Simulation summary

Compound, Space group, Case, Method, Remark, Result, lab value
ordered Ga₀.₅Al₀.₅As₀.₅Sb₀.₅, Pmm2, -, MACE-MPA-0 (machine-learned potential), -, min. optical phonon freq. at Γ (imag. as negative) 70.14 cm⁻¹, -
VNF, Cmmm, -, PBE, not the ground state, density of electronic states g(E) within roughly 0.2 eV on either side of the Fermi level 0.344 states/eV per atom; degree of spin polarisation around EF 98.85 %; largest atomic spin magnetic moment 1.424 μB, -
InNb₂AsS₄, P-3m1, -, PBE, -, ΔHf -0.80 eV atom⁻¹, -
WReS₄, P-6m2, -, PBE+D3(BJ), -, average volume per atom 17.2 Å³ per atom, -
beta-cobalt aluminide, -, +0.5% isotropic strain within the (110) plane, PBE, without LO-TO splitting, highest Γ-point phonon frequency 328 cm⁻¹, -
MgZnNF, P-6m2, -2% biaxial strain in the (0001) plane, PBEsol, -, computed band gap 0.00 eV, -
CrNbS₄, P-6m2, external pressure of 8 GPa, revPBE+SOC, doubtful, density of electronic states g(E) within roughly 0.2 eV on either side of the Fermi level 0.439 states/eV per atom, -
ordered Sc₀.₆Al₀.₄N, R-3m, -, PBEsol, -, computed min. direct gap 1.192 eV, -
MoPtS₄, P2/m, -, LDA, -, density of electronic states g(E) within roughly 0.2 eV on either side of the Fermi level 0.548 states/eV per atom, -
BaMn2Sb2, I4/mmm, +2.4% uniaxial strain along [110], PBEsol, not the ground state, average volume per atom 24.9 Å³ per atom, -
PbAl2HfO6, P4/mmm, -, HSE06@PBE, -, computed band gap 3.44 eV, -
SnGeBi4Se8, -, "sheet, +2.4% biaxial strain in its plane", r2SCAN, -, computed band gap 0.00 eV, -
ScTaB₄, Pmmm, -, MS2, -, density of electronic states g(E) within roughly 0.2 eV on either side of the Fermi level 0.112 states/eV per atom, -
ordered CdSe₀.₄Te₀.₆, I-4m2, shear strain of +1.2% between the [110] and [001] directions, PBEsol, -, average nearest-neighbour interatomic distance 2.714 Å; shortest Te nearest-neighbour distance 2.788 Å; maximum first-shell bond length around tellurium 2.796 Å, -
PbFBr, P4/nmm, -, WC, doubtful: it relaxed to a cell whose proportions differ from the given one's by over 8%, average volume per atom 21.5 Å³ per atom, volume = 22.10 Å³/atom (diffraction)
ordered Ta₀.₄Nb₀.₆P, P-6m2, -, PBEsol, -, average volume per atom 15.5 Å³ per atom, -
Hg₃SeTe₂, Imm2, -, LDA, -, average volume per atom 31.9 Å³ per atom, -
ordered MgPbSe₀.₅Te₁.₅, Fmm2, -, PET-OMAD-S (machine-learned potential), without LO-TO splitting, highest Γ-point phonon frequency 258 cm⁻¹, -
CoCu, P6₃/mmc, -, LDA, -, density of electronic states g(E) within roughly 0.4 eV on either side of the Fermi level 1.085 states/eV per atom; degree of spin polarisation around EF -62.55 %; largest atomic spin magnetic moment 1.537 μB, -
rock salt aluminum nitride, -, -, revPBE, -, computed min. direct gap 5.404 eV, "AlN (F-43m): smallest direct gap = 5.93 eV (film, spectroscopic ellipsometry)"
MgCd2ZnSe4, P3m1, -, SevenNet-0+D3(BJ) (machine-learned potential), -, ΔHf -0.75 eV atom⁻¹, -
ordered Sn₀.₅Ge₀.₅Se, -, "ultrathin sheet, strained +2.4% along both in-plane axes", LDA, -, electron effective mass m* 0.15 m0, -
ZrSn₃Se₈, R-3m, -, PBEsol, -, ΔHf -0.54 eV atom⁻¹, -
Al3GaN4, Pm-3m, "+2.25% biaxial strain in the (001) plane, other dimensions held", PBE, -, strain energy per atom 14.20 meV/atom; avg. in-plane stress (+ = tension) 10.93 GPa, -